{"formula": "Si: the Si(001) surface with 2 Cl and 1 Si added, structure ee4ff9", "xc": "r2SCAN", "relative energy (starting structure = 0) [eV]": -0.62}
{"formula": "Zr4Cu7Al4", "sg": "No. 215", "xc": "r2SCAN", "mass density [g/cm^3]": 6.54, "energy of cohesion [eV/atom]": 4.68, "density of states at the Fermi level [per eV per atom]": 0.344}
{"formula": "Hf3NbN5", "sg": "No. 8", "xc": "r2SCAN", "mass density [g/cm^3]": 10.56, "ΔE vs. competing phases [meV/atom]": 79, "energy of cohesion [eV/atom]": 7.17, "density of states at the Fermi level [per eV per atom]": 0.22}
{"formula": "inverse perovskite Ba3PbO (100) surface", "xc": "r2SCAN+rVV10", "surface energy σ [J/m2]": 0.74}
{"formula": "Na4PbO4", "sg": "P-1", "xc": "DD-r2SCANH with spin-orbit coupling", "DD-r²SCANH Eg(min. direct) − Eg(fundamental) [eV]": 0.00}
{"formula": "SnMo6S8", "sg": "No. 148", "xc": "r2SCAN", "average surface energy of the equilibrium crystal shape [J/m2]": 0.43, "surface area fraction of the dominant form on the equilibrium crystal shape [%]": 66, "flatness of the equilibrium crystal shape": 1.01, "particle elongation (Gibbs–Wulff construction)": 1, "Wulff shape sphericity Ψ": 0.90, "formation energy of a 5 nm nanoparticle [eV/atom]": -0.685}
{"formula": "ZrGa2", "sg": "No. 63", "xc": "r2SCAN", "ΔEf [eV/atom]": -0.49}
{"formula": "Ac4Sb3", "sg": "No. 220", "xc": "r2SCAN", "ΔEf [eV/atom]": -1.23}
{"formula": "BaPt3", "sg": "R-3m", "case": "(10-17) surface", "xc": "r2SCAN", "electron work function [eV]": 2.46}
{"formula": "Sc2Co", "sg": "No. 140", "xc": "r2SCAN", "mass density [g/cm^3]": 4.40, "density of states at the Fermi level [per eV per atom]": 1.04}
{"formula": "CsTa3SnSb4 (0001) surface", "sg": "No. 191", "xc": "r2SCAN+rVV10", "electron work function [eV]": 2.58}
{"formula": "YFe2B2 (001) surface", "sg": "No. 139", "xc": "RPBE", "remark": "on (001), with the saddle 0.11 eV below the gas", "activation barrier Ea for dissociating gaseous CO on the surface, calculated with the RPBE functional [eV]": 0.00}
{"formula": "La2S3", "sg": "Pnma", "xc": "HSE06", "calculated Eg (direct) [eV]": 1.76, "observed": "La2S3 (γ, Th3P4-defect structure, I-43d): optical gap = 2.8 eV"}
{"formula": "BaSrP2O7", "sg": "No. 36", "xc": "a calculation of Ce³⁺'s light (PBEsol ΔSCF and a learned potential's force constants)", "linewidth of each of the two Ce(III) emission sub-bands at 300 K [meV]": 218}
{"formula": "ZnTeO3", "sg": "No. 148", "xc": "r2SCAN+D4", "net spin moment [μB/atom]": 0.00}
{"formula": "BaGa2SiTe6", "sg": "C2/c", "xc": "HSE06", "calculated Eg [eV]": 0.77}
{"formula": "Rb4ThO4", "sg": "P-421c", "xc": "r2SCAN", "cell volume per atom [Å^3/atom]": 23.8}
{"formula": "In2AlTeI3", "sg": "No. 4", "xc": "HSE06", "calculated Eg (direct) [eV]": 1.82}
{"formula": "BaIn2Te4", "sg": "P4/nbm", "case": "(211) surface", "xc": "r2SCAN+rVV10", "surface energy σ [J/m2]": 0.41}
{"formula": "Ti2HgN (0001) surface", "sg": "No. 194", "xc": "r2SCAN", "surface energy σ [J/m2]": 1.82}
{"formula": "Ba2ZnF6", "sg": "No. 64", "xc": "r2SCAN", "ΔEf [eV/atom]": -3.67}
{"formula": "Lu3Pt", "sg": "No. 62", "xc": "r2SCAN", "mass density [g/cm^3]": 11.83, "ΔE vs. competing phases [meV/atom]": 17, "energy of cohesion [eV/atom]": 5.44, "density of states at the Fermi level [per eV per atom]": 0.95}
{"formula": "Σ5(310) symmetric tilt grain boundary of W with segregated B and C", "xc": "VASP (PBEsol)", "work of separation [J/m2]": 6.38}
{"formula": "fcc Cu (111) surface", "xc": "r2SCAN", "surface energy σ [J/m2]": 1.59, "observed": "Cu (Fm-3m): mean surface energy = 1.78 J/m²"}